First-principles data

HSE12+SOC predicts that B2 AuMg (Pm$\bar{3}$m) (+1.5% isotropic strain within the (001) plane) (remark: doubtful: the k-mesh, or the interpolation on it, may be too coarse) has a volume of 17.8 Å³/atom. In the lab, unstrained AuMg (Pm-3m) shows a volume of 17.31 Å³/atom (diffraction).

GGA-PBEsol predicts that CrNNi$_{2}$Pt (P4/mmm) has a volume of 10.8 Å³/atom.

GGA-PBEsol gives KBiSe2 (R3m) (at 3 GPa) a volume of 27.9 Å³/atom. Experimentally, KBiSe2 (R-3m) at ambient pressure has a volume of 30.22 Å³/atom (298 K, diffraction).

r²SCAN predicts that As$_{2}$CdCuHgO$_{8}$ (P1) has a volume of 13.9 Å³/atom.

PET-MAD-S 1.6 (machine-learned potential) gives CsRbSe (F$\bar{4}$3m) a volume of 47.0 Å³/atom.

r²SCAN predicts that Cd$_{2}$S$_{3}$SeZn$_{2}$ (R3m) has a volume of 23.2 Å³/atom.

HSE predicts that C$_{2}$SiTi$_{2}$W (P3m1) has a volume of 11.8 Å³/atom.

r2SCAN+SOC gives Ti$_{2}$V$_{3}$ (Fmmm) a volume of 14.8 Å³/atom.

TM predicts that rocksaline MgMoN$_{2}$ (+1% uniaxial strain parallel to [0001]) has a volume of 9.7 Å³/atom. Measurements on unstrained MgMoN2 (P63/mmc) find a volume of 9.68 Å³/atom (298 K, diffraction).

HSE12s+SOC gives Co$_{2}$LaSi$_{2}$Zr (P$\bar{3}$m1) (-1% isotropic strain within the (0001) plane) a volume of 18.1 Å³/atom.

HSE gives magnesium tantalate (C2/m) a volume of 12.4 Å³/atom. In experiments on MgTa2O6 (P42/mnm), the volume is 11.38 Å³/atom (diffraction).

CHGNet 0.3.0 (machine-learned potential) gives Cs2MoOI5 (I4mm) (remark: not the ground state) a volume of 45.0 Å³/atom.

MS1 predicts that TiW2 (P-3m1) has a volume of 15.8 Å³/atom.

AM05 gives MgO$_{3}$Zn$_{2}$ (I$\bar{4}$m2) (pressure: 4 GPa) a volume of 11.6 Å³/atom.

PET-OMat-S+D3(BJ) (machine-learned potential) predicts that silicon phosphide (P$\bar{3}$m1) (+0.5% isotropic strain within the (0001) plane) has a volume of 19.4 Å³/atom. As measured, unstrained SiP (Cmc21) has a volume of 20.64 Å³/atom (293 K, diffraction).

GGA-PBEsol gives AsK$_{2}$Mg$_{2}$P (P4mm) a volume of 25.5 Å³/atom.

HSE gives WC-type vanadium nitride a volume of 8.3 Å³/atom. As measured, VN (Fm-3m) has a volume of 8.77 Å³/atom (diffraction).

PBEsol+D3(BJ) gives CaCdNaP (F$\bar{4}$3m) a volume of 21.1 Å³/atom.

GGA-PBEsol gives Al$_{2}$SSe$_{2}$ (I4$_{1}$md) a volume of 26.8 Å³/atom.

HSE predicts that B$_{7}$NP$_{6}$ (I$\bar{4}$m2) has a volume of 10.7 Å³/atom.

r²SCAN gives Cl$_{2}$CsIn (R$\bar{3}$m) a volume of 37.5 Å³/atom.

DFT-LDA gives CuRhSi$_{2}$Y (I$\bar{4}$m2) a volume of 15.4 Å³/atom.

DFT-LDA predicts that YZnIn5 (P4/mmm) has a volume of 22.8 Å³/atom.

DFT-LDA gives TiAl2 (Cmmm) a volume of 15.2 Å³/atom. In experiments on it, the volume is 16.09 Å³/atom (diffraction).

GGA-PBEsol gives Ba$_{3}$STe$_{2}$ (P$\bar{3}$m1) a volume of 38.3 Å³/atom.

HSE predicts that Pb3STe2 (P-3m1) has a volume of 31.7 Å³/atom.

PET-OMat-S (machine-learned potential) gives HgMgSe$_{2}$ (P$\bar{4}$m2) (+3.6% isotropic strain within the (001) plane) a volume of 29.2 Å³/atom.

r²SCAN predicts that Pb3ZnSTe2Se (Pm) (-2.4% uniaxial strain along [001]) has a volume of 31.1 Å³/atom.

DFT-LDA gives InSTl (Cmcm) (-2.4% isotropic strain within the (001) plane) a volume of 24.5 Å³/atom.

GGA-PBEsol gives BeCd4Se3Te2 (Imm2) a volume of 27.9 Å³/atom.

PET-OMat-S (machine-learned potential) predicts that weberite-type La$_{3}$O$_{7}$Ta (Cmcm) (-1% uniaxial strain parallel to [100]) has a volume of 15.2 Å³/atom.

GGA-PBEsol gives Mn$_{2}$OsSi (Pmmm) (remark: doubtful) a volume of 11.9 Å³/atom.